First-principles data

| Formula | Space group | lab value | Functional | Remark | Result |
|---|---|---|---|---|---|
| Ti3Au2ZnGa6 | P4/mmm, No. 123 | - | r²SCAN+rVV10 | - | shear modulus 60 GPa; Young's modulus 156 GPa |
| Be3ZnGa4As4Te4 | P2221 | - | r²SCAN+rVV10 | - | magnetic moment 0.00 μB/atom |
| SiC | P63, No. 173 | SiC (R3m): volume = 10.36 Å³/atom (diffraction) | DFT-r2SCAN | - | volume 10.4 Å³/atom |
| TaPt3 | Pm-3m | TaPt3 (Pmmn): volume = 15.39 Å³/atom (diffraction) | DFT-r2SCAN | - | volume 15.6 Å³/atom |
| Na2Mg2NiGa4Al18Ti2O41 | Cm, No. 8 | - | DFT-HSE06 | - | calculated least direct gap 1.33 eV |
| Mg3AsN | P63/mmc, No. 194 | - | DFT-r2SCAN | - | density 3.49 g/cm³; energy above competing phases 96 meV/atom; cohesive energy 3.36 eV/atom |
| Ga2Al2Ge4TeSe3(0001) slab | R3m, No. 160 | - | band alignment (HSE06, as a correction to r²SCAN+rVV10) | from the mean of two unlike faces | limiting barrier from rutile TiO2 by HSE06 -3.61 eV; barrier for holes from rutile TiO2 by HSE06 -3.61 eV; barrier for electrons from rutile TiO2 by HSE06 at the most stable face 1.14 eV |
| FeOsIrGe(331) slab | F-43m, No. 216 | - | DFT-r2SCAN | - | surface energy 1.83 J/m2 |
| Sn3Se4 | R-3m, No. 166 | - | r²SCAN+rVV10 | - | bulk modulus 39 GPa |
| Al3PS3 | Pmn21, No. 31 | - | DFT-HSE06 | - | calculated band gap 2.63 eV |
| LiSr6La2V3O16 | Cm, No. 8 | - | r²SCAN+U | - | magnetic moment 0.00 μB/atom |
| CsZr2W7Si18N36 | P-6m2 | - | DFT-r2SCAN | - | calculated band gap 0.00 eV |
| As2O5 | C2/c | As2O5 (phase not stated): density = 4.32 g/cm³ (described as amorphous powder) | DFT-HSE06 | - | calculated least direct gap 3.96 eV; calculated band gap with spin-orbit coupling 3.94 eV; density 4.74 g/cm³; energy above competing phases 36 meV/atom |
| PbHfO3(0001) slab | R-3, No. 148 | - | DFT-r2SCAN | - | semilocal ionisation energy 5.29 eV; semilocal electron affinity 1.79 eV |
| In2Se2S | R3m, No. 160 | - | the study of doping limits (r²SCAN+rVV10, against HSE06's band edges) | - | p-type doping limit above the valence-band top 0.30 eV |
| LiZnC | P-3m1, No. 164 | - | DFT-r2SCAN | - | magnetic moment 0.00 μB/atom |